Calculations on sanmartinite (ZnWO$_{4}$) with HSEsol yield an electronic dielectric constant of 4.55.

Calculations on orthorhombic CuGeO$_{3}$ (Pmma, No. 51) with HSE06+D3 yield an electronic dielectric constant of 3.43. When it is measured, the electronic permittivity is 3.5 (along x).

With r2SCAN+U with independent particles and HSE06's gap, we obtain for cubic perovskite KCoF$_{3}$ (r2SCAN+U relaxed structure) an electronic dielectric constant of 2.25. Measurements on KCoF3 (Pm-3m) find an electronic permittivity of 2.25 (cubic perovskite).

With r2SCAN+D3, we obtain for trigonal BiTeI (P3m1, No. 156) an electronic dielectric constant of 10.4. As measured, it has an electronic permittivity of 19 (in the basal plane).

With DFT-PBEsol, we obtain for monoclinic Pb$_{4}$FeSb$_{6}$S$_{14}$ (P2$_{1}$/c, No. 14) an electronic dielectric constant of 20.4.

With DFT-r2SCAN, we obtain for rock salt PbSe (based on the r²SCAN-rVV10 crystal structure) an electronic dielectric constant of 17.6. Measurements on PbSe (Fm-3m) find an electronic permittivity of 23.

Calculations on double perovskite Ba$_{2}$MgWO$_{6}$ (Fm$\bar{3}$m, No. 225) with DFT-r2SCAN yield an electronic dielectric constant of 4.22.

Calculations on double perovskite Ca$_{2}$AlTaO$_{6}$ with r2SCAN0 yield an electronic dielectric constant of 3.65.

With B3LYP, we obtain for cochromite (CoCr$_{2}$O$_{4}$) an electronic dielectric constant of 4.90.

With PBE+D3, we obtain for calciotantite (CaTa$_{4}$O$_{11}$) an electronic dielectric constant of 5.14.

Calculations on tetragonal BaLa$_{2}$ZnO$_{5}$ (barium lanthanum zinc oxide) (I4/mcm, No. 140) with BLYP yield an electronic dielectric constant of 4.62.

Calculations on rock salt AgBr (Fm$\bar{3}$m, No. 225) with DFT (LDA) yield an electronic dielectric constant of 6.93. Measurements on it find an electronic permittivity of 4.6 (from n squared).

With r2SCAN0, we obtain for α-TeO$_{2}$ an electronic dielectric constant of 4.37. In experiments on it, the electronic permittivity is 5.38 (alpha, tetragonal paratellurite, single crystal, along c, 300 K, FT-IR reflectance).

Calculations on cubic Na$_{2}$WO$_{4}$ (sodium tungsten oxide) (Fd$\bar{3}$m, No. 227) with PBE+U yield an electronic dielectric constant of 2.80.

Calculations on monoclinic MgGa$_{2}$S$_{4}$ (magnesium gallium sulfide) (C2/c, No. 15) (at the r2SCAN geometry) with r2SCAN with independent particles and HSE06's gap yield an electronic dielectric constant of 5.21.

Calculations on cubic NaBa$_{4}$Sb$_{3}$O$_{12}$ (Im$\bar{3}$m, No. 229) with DFT-HSE06 yield an electronic dielectric constant of 3.79.